* rhombohedral WSn2SiO8 in R3m: LAK (remark: doubtful: it includes the strain energy of another functional's geometry) E_form -2.01 eV per atom
* monoclinic TiSiN2O in Cc: PBE+rVV10L (remark: doubtful) CBM effective mass 3.80 m₀
* tetragonal CuLaOSe in P4/nmm, -2% (110) biaxial strain: MACE-MPA-0 (machine-learned potential) average volume per atom 18.0 Å³/atom; vs lab value: unstrained CuLaOSe (P4/nmm): volume = 18.19 Å³/atom (diffraction)
* monoclinic AlGa5N6 in Cm, +3% (100) biaxial strain: PET-MAD-S 1.6 (machine-learned potential) average volume per atom 11.7 Å³/atom